In3AlP3As (Pm); DFT-r2SCAN; E<sub>f</sub>: -0.4 eV per atom
Sr<sub>3</sub>Ga<sub>2</sub>Se<sub>6</sub> (#139); vdW-DF; DOS within ~0.4 eV of E<sub>F</sub>: 0.272 states/eV per atom
ordered Ga<sub>0.625</sub>Al<sub>0.375</sub>Se<sub>0.625</sub>S<sub>0.375</sub> (#156), at 1.5 GPa; HSE12; calculated band gap: 1.8 eV
MnFeRhGe (F-43m); DFT-HSE06 (remark: doubtful); cell volume per atom: 14 A^3/atom
CuSbF<sub>6</sub> (#156); MS0; calculated band gap: 0.0 eV
Ta<sub>2</sub>MoS<sub>6</sub>, nanosheet; DFT-PBEsol; vacuum work function: 6.0 eV
MnCu<sub>3</sub>Fe<sub>6</sub>Al<sub>6</sub> (#5), +0.5% biaxial strain in the (010) plane; PET-OMat-S (machine-learned potential); cell volume per atom: 12 A^3/atom
ordered Cs<sub>0.75</sub>Na<sub>0.25</sub>Se (#71); DFT-PBEsol; direction-averaged hole mass m<sub>h</sub> (harmonic mean): 0.989 m_e
Ga2Al3As4Sb (Imm2); DFT-PBEsol; cell volume per atom: 24 A^3/atom
YbPt (#221), +1.2% biaxial strain in the (111) plane; DFT-HSE06; cell volume per atom: 22 A^3/atom [lab value: unstrained YbPt (Pnma): volume = 20.63 Å³/atom (diffraction)]
C<sub>4</sub>OS<sub>5</sub> (#7), at 4 GPa; r²SCAN+D4; calculated band gap: 1.5 eV
NbF<sub>4</sub> (#139), +3% biaxial strain in the (001) plane; PBEsol+DMFT; largest long-lived d-shell local moment in the paramagnetic state: 0.960 Bohr magnetons; max. d-shell μ<sub>inst</sub>: 1.358 Bohr magnetons
C<sub>14</sub>H<sub>24</sub>Ge<sub>2</sub> (#12); HSE06+D3; a-axis length: 14.10 Å; b-axis length: 10.61 Å; c: 5.610 Å; ρ: 1.400 g/cm³; average nearest-neighbor distance: 1.135 Å; conventional unit-cell parameter β: 107.3 °
Au5InS4 (P-1), on the lattice of Au5BiS4; DFT-HSE06; calculated band gap: 0.4 eV
Gd3AlO (P-4m2); r²SCAN+SOC; net magnetic moment μ: 0.0 Bohr magnetons per atom
ScRuCuSn (F-43m); DFT (LDA); DOS within ~0.2 eV of E<sub>F</sub>: 0.700 states/eV per atom; mean Fermi speed: 4.180 10⁵ m/s
Nb<sub>6</sub>C<sub>5</sub>P (#162); SevenNet-0 (machine-learned potential); elastic stiffness c44: 68.45 GPa; isotropic Poisson ratio (VRH): 0.418; longitudinal wave speed c<sub>L</sub> in a polycrystal: 6.216 km/s; polycrystalline transverse sound velocity: 2.335 km/s; Debye characteristic temperature from elastic data: 341.6 K
BaNbB<sub>4</sub> (#191); PET-OMat-S (machine-learned potential); cell volume per atom: 12 A^3/atom
PdCuPSeS (#36); DFT-PBEsol; DOS within ~0.2 eV of E<sub>F</sub>: 0.239 states/eV per atom
C<sub>6</sub>H<sub>14</sub>N<sub>4</sub>O<sub>6</sub> (#14), +3% biaxial strain in the (100) plane; r²SCAN+D3(BJ) (remark: doubtful); direction-averaged hole mass m<sub>h</sub> (harmonic mean): 5.848 m_e
ordered Ti<sub>2</sub>AlSn<sub>2.5</sub>Ge<sub>0.5</sub> (#8); PET-OMat-S (machine-learned potential) (remark: without LO-TO splitting); highest phonon wavenumber at q = 0 (without LO–TO splitting): 296 cm⁻¹
Cu<sub>7</sub>AgIn (#44); MACE-MPA-0 (machine-learned potential); Voigt–Reuss–Hill shear modulus: 37.38 GPa; Hill-averaged Young's modulus: 100.9 GPa; isotropic Poisson ratio (VRH): 0.350; longitudinal wave speed c<sub>L</sub> in a polycrystal: 4.261 km/s; polycrystalline transverse sound velocity: 2.045 km/s; Debye characteristic temperature from elastic data: 285.6 K
Fe<sub>2</sub>NiAlC (#123); DFT-r2SCAN (remark: doubtful); cell volume per atom: 11 A^3/atom
Ti<sub>2</sub>MnIr<sub>2</sub>PdAl<sub>2</sub> (#115); RPA@r²SCAN; E<sub>f</sub>: -0.9 eV per atom